First-principles data

orthorhombic TiGeSi in F222 / DFT (PBEsol) / V/N: 14.6 A^3/atom
Ta3Mn3Ir3Al2Tl in Imm2 / SevenNet-0 (machine-learned potential) / bulk modulus: 170 GPa
tetragonal MgAlGaSnAs4 in I-4 / hybrid DFT (HSE06) / calculated energy gap: 1.50 eV
TaNi6In in P4/mmm / rev-vdW-DF2 / average DOS within approximately ±0.2 eV of the Fermi level: 0.181 states/eV per atom
orthorhombic MoPt2 in Immm, biaxial ε_∥ = +1.6%, (100) plane / DFT (r2SCAN) / lowest q = 0 optical phonon frequency ν_opt (minus sign if imaginary): 101.3 cm⁻¹
tetragonal Ga5PAs4 in I-4m2, lattice fixed to that of In5PAs4 / MS1 / calculated energy gap: 0.00 eV [experiment: unstrained Ga5PAs4 (alloy, F-43m): band gap 1.62 eV (300 K)]
tetragonal BaCuZn3 in I4mm, lattice fixed to that of BaPtZn3 / DFT (PBEsol) / ρλ product along [001]: 17.71 10⁻¹⁶ Ω m²
ScAl2N3 in Imm2 / PET-OMat-S+D3(BJ) (machine-learned potential) / V/N: 11.6 A^3/atom
tetragonal Hf2Ge in I4/mcm, +4.5% [100] uniaxial strain / WC (remark: doubtful) / average DOS within approximately ±0.2 eV of the Fermi level: 0.375 states/eV per atom
tetragonal K5AuO2Se in P4/mmm / MACE-MPA-0+D3(BJ) (machine-learned potential) / bulk modulus: 27 GPa
orthorhombic Ga2TaBiO8 in Cmmm / SevenNet-l3i5 (machine-learned potential) / V/N: 11.8 A^3/atom
tetragonal Cu2SnGaP4 in I-4, lattice fixed to that of Cu2SnSiP4 / BEEF-vdW / average DOS within approximately ±0.2 eV of the Fermi level: 0.493 states/eV per atom
tetragonal Sr2ZnS2F2 in P-4m2 / evGW@r2SCAN / calculated energy gap: 5.00 eV
tetragonal SrGaAlS4 in P4/nbm / PBEsol+D3 / effective mass of electrons: 0.35 m_e
rhombohedral Cs2SnHgBr6 in R-3, biaxial ε_∥ = +3.6%, (0001) plane / vdW-DF / V/N: 39.3 A^3/atom
hexagonal AlSb in P6_3/mmc, biaxial ε_∥ = +2%, (0001) plane / DFT (r2SCAN) (remark: doubtful) / energy relative to the unstrained structure: 3.480 meV/atom
TiPd in P4/nmm / DFT (r2SCAN) / ρλ product along [001]: 19.61 10⁻¹⁶ Ω m²
rhombohedral SnSe2 in R-3m / hybrid DFT (HSE06) / calculated minimum direct band gap: 1.272 eV [experiment: SnSe2 (CdI2 type, P-3m1): smallest direct gap 1.62 eV (single crystal, 300 K, forbidden direct transitions, optical absorption edge)]
tetragonal Li2HgBr4 in P-42m / DSH / calculated minimum direct band gap: 4.816 eV
trigonal Pd3AuInSn in P3m1 / DFT (PBEsol) / bulk modulus: 155 GPa
rhombohedral Cd3ZnSe2Te2 in R3m / DFT (r2SCAN) / length of lattice vector a: 4.406 angstrom / c lattice constant: 43.27 angstrom / volumetric mass density: 5.585 g cm⁻³ / mean NN distance: 2.657 angstrom
tetragonal KLiZnS2 in I-4m2 / SOGGA / V/N: 19.7 A^3/atom
211 MAX phase Ta2AlC, biaxial ε_∥ = -3%, (11-20) plane / LAK / average DOS within approximately ±0.2 eV of the Fermi level: 0.263 states/eV per atom
tetragonal InAl3Sb4 in I-42m, biaxial ε_∥ = -2%, (100) plane / DFT (r2SCAN) / energy relative to the unstrained structure: 6.505 meV/atom / average of the two in-plane principal stresses (tension taken as positive): -1.733 GPa
tetragonal Ti5SnIn2O2 in I4/mmm / MACE-MPA-0 (machine-learned potential) / bulk modulus: 124 GPa
rhombohedral InAl5N4As2 in R3, biaxially strained by +2.4% in the (0001) plane, cell otherwise fixed / DFT (r2SCAN) / calculated energy gap: 1.05 eV
rhombohedral In3Al4P7 in R3m / DFT (PBEsol) / directionally averaged hole effective mass (harmonic mean): 0.281 m_e
Fe2Co3Ge in P-3m1, -3% uniaxial strain along [0001] / hybrid DFT (HSE06) / V/N: 11.5 A^3/atom
triclinic HfZr2Se3S3 in P1 / SCAN+rVV10 / directionally averaged hole effective mass (harmonic mean): 0.665 m_e / energy relative to the composition-weighted average of HfZr2Se6 and HfZr2S6 in their P-31m forms: 1.906 meV/atom
W2GeC in P63/mmc / DFT (r2SCAN) / lowest q = 0 optical phonon frequency ν_opt (minus sign if imaginary): 59.79 cm⁻¹
orthorhombic Ti4Pt4Ge3Si in Pmm2 / DFT (r2SCAN) / V/N: 17.4 A^3/atom
monoclinic KLa2NbO6 in C2/m, biaxially strained by +3% in the (010) plane, cell otherwise fixed / PET-OMat-S (machine-learned potential) / lowest q = 0 optical phonon frequency ν_opt (minus sign if imaginary): 74.38 cm⁻¹